compound, space group, case, experiment, theory, remark, result
PtMn, P4/mmm, -, -, PBEsol, -, net spin moment 2.22 μ_B/atom
trigonal NbSnS2Se2, #156, "Sn_Se^{×} (next to 3 Nb), 24-atom host supercell, chemical potentials taken from the elemental phases", -, LDA, doubtful: it includes the strain energy of another functional's geometry, ΔE_f 1.45 eV
cubic Al3GaN4, #221, "Zn_Ga, 1 in every 4 substituted", "Al0.75Ga0.25N (alloy, wurtzite, P63mc): band gap = 5.25 eV (film, 300 K, deep-UV photoluminescence)", rSCAN, -, theoretical widest gap in the density of states around E_F 2.726 eV; theoretical HOMO-LUMO gap 0.000 eV
Ta2Si, I4/mcm, "(101) surface, 5.8 Å film", -, PBEsol, -, vacuum work function 3.99 eV
monoclinic CoNiCuSn(010) surface, #11, 6.4 Å thick film, -, PBE, -, average distance from each atom to its closest neighbor 2.521 Å; slab thickness between the outermost nuclei 4.769 Å; shortest nearest-neighbor distance 2.354 Å
trigonal HgSb2O6, #162, "P_Sb, 1 in every 6 substituted", -, PBE+D4, doubtful: it includes the strain energy of another functional's geometry, substitution energy -2.23 eV
tetragonal HfZrTi2O8, #119, "V_Ti^{×} (site 2 of 2), 36 atoms per supercell", -, PBE, -, average outward movement of the atoms coordinating the defect site 0.225 Å; max. displacement of host atoms 0.326 Å
monoclinic GaAl5P2As4(010) surface, #8, 18.0 Å thick film, -, PBE, -, electron affinity (EA) 4.29 eV